DFT results

Q: What does DFT-r2SCAN give for tetragonal YHf<sub>4</sub>Ni<sub>5</sub> (P4/mmm)?
A: The V/N is 16.4 Å³/atom.

Q: What does PET-OMat-S (machine-learned potential) give for trigonal Pb<sub>3</sub>Au<sub>2</sub>Zn<sub>2</sub>P<sub>4</sub> (P-3m1) (shear strain of +3.6% between the [11-20] and [0001] directions)?
A: The strain energy is 2.275 meV atom⁻¹ and the τ<sub>shear</sub> is 0.896 GPa.

Task: estimate the TASK result for monoclinic Ga<sub>2</sub>SSe<sub>2</sub> (C2/m).
Answer: conduction-band effective mass 0.43 m_0

Task: estimate the DFT-PBEsol result for CdInBiTe (R3m) (on the lattice of CdInSbTe).
Answer: theoretical band gap E<sub>g</sub> 0.00 eV

Q: What does DFT-PBEsol give for Pb2CdSnSe4 (R-3m)?
A: The V/N is 26.3 Å³/atom.

Task: estimate the HSE06+D3(BJ) result for trigonal TaW<sub>3</sub>SSe<sub>7</sub> (P3m1) (-1.5% axial strain along [11-20] at fixed cross-section).
Answer: mean density of states in a window of roughly ±0.4 eV centred on E<sub>F</sub> 0.144 states/eV per atom

Q: What does SevenNet-0 (machine-learned potential) give for tetragonal Co<sub>3</sub>GaAl<sub>2</sub> (I4/mmm) (I4/mmm site ordering, fraction of unlike pairs = 67%)?
A: The transverse sound velocity v<sub>t</sub> of the polycrystalline aggregate is 3.125 km s⁻¹ and the Θ<sub>D</sub> (elastic) is 459.3 K.

Q: What does DFT-r2SCAN give for orthorhombic ordered Cu<sub>3</sub>Si<sub>0.5</sub>Ge<sub>0.5</sub> (Pmm2)?
A: The theoretical band gap E<sub>g</sub> is 0.00 eV.

Task: estimate the SevenNet-0 (machine-learned potential) result for tetragonal Fe<sub>2</sub>CoPdNi<sub>4</sub> (P4/mmm).
Answer: minimum optical phonon frequency ω<sub>min</sub> at the Γ point (imaginary modes negative) 83.02 cm-1

Q: What does DFT-PBEsol give for orthorhombic Ba<sub>3</sub>ZrTi<sub>2</sub>O<sub>9</sub> (Amm2) (at 3 gigapascals)?
A: The conduction-band effective mass is 0.60 m_0.

Q: What does DFT-r2SCAN give for orthorhombic Ba<sub>2</sub>CuO<sub>3</sub> (Immm)?
A: The maximum distance from O to its first-shell neighbors is 2.058 angstrom.

Q: What does HSEsol+SOC give for cubic Cd<sub>3</sub>MgO (Pm-3m)?
A: The B<sub>0</sub> is 69 GPa.

Q: What does SCAN give for rhombohedral Mg<sub>2</sub>ZrPbO<sub>6</sub> (R3) (+1% biaxial strain parallel to (0001))?
A: The theoretical smallest direct gap is 2.620 eV.

Q: What does DFT (LDA) give for NpAlGa (P6/mmm) (P6/mmm order with 40% unlike pairs)?
A: The mean density of states in a window of roughly ±0.4 eV centred on E<sub>F</sub> is 1.699 states/eV per atom, the near-E<sub>F</sub> spin polarization is 25.01 %, the maximum local spin moment is 2.734 Bohr magnetons and the E<sub>rel</sub> (reference: P6/mmm ordering, 20% unlike pairs) is 25.59 meV atom⁻¹.

Task: estimate the DFT-PBEsol result for triclinic ordered ZrMo<sub>1.5</sub>W<sub>0.5</sub>O<sub>8</sub> (P1) (-1% biaxial strain parallel to (001)) (remark: doubtful).
Answer: conduction-band effective mass 1.86 m_0

Task: estimate the WC result for tetragonal V<sub>4</sub>Mo<sub>3</sub>Ru (P4/mmm).
Answer: theoretical band gap E<sub>g</sub> 0.00 eV

Task: estimate the MACE-MPA-0 (machine-learned potential) result for orthorhombic Ca<sub>2</sub>PtO<sub>4</sub> (Cmmm).
Answer: minimum optical phonon frequency ω<sub>min</sub> at the Γ point (imaginary modes negative) 115.5 cm-1

Q: What does r2SCAN+D3(BJ) give for Lu2GeBr2 (P-3m1) (remark: doubtful: the gap is so narrow that the bands may be inverted)?
A: The harmonic mean of the directional hole effective masses is 0.486 m_0.

Task: estimate the DFT-HSE06 result for LaB2C (R-3m).
Answer: V/N 12.8 Å³/atom

Q: What does DFT-r2SCAN give for cubic Ca<sub>2</sub>WInO<sub>6</sub> (Fm-3m) (keeping the Ba<sub>2</sub>WInO<sub>6</sub> lattice) (remark: doubtful: the average over energy may be far from the value at the Fermi level itself, and can even change the other way)?
A: The mean density of states in a window of roughly ±0.2 eV centred on E<sub>F</sub> is 0.755 states/eV per atom.

Q: What does SCAN give for Cd2SiGeP3Bi (P1) (remark: doubtful: it includes the strain energy of another functional's geometry)?
A: The formation enthalpy is -0.05 eV/atom.

Q: What does GFN1-xTB (tight binding) give for trigonal Ti<sub>6</sub>O (P-31m) ([0001] axis strained uniaxially by +2%)?
A: The V/N is 15.9 Å³/atom.
In the lab, unstrained Ti6O (P-31m) shows a volume of 15.43 Å³/atom (diffraction).

Q: What does DFT-r2SCAN give for monoclinic Cs<sub>2</sub>BaZn<sub>2</sub>Se<sub>4</sub> (C2/m)?
A: The theoretical band gap E<sub>g</sub> is 2.12 eV.

Task: estimate the rev-vdW-DF2 result for Mo3Se3S2Te (Cm).
Answer: conduction-band effective mass 0.73 m_0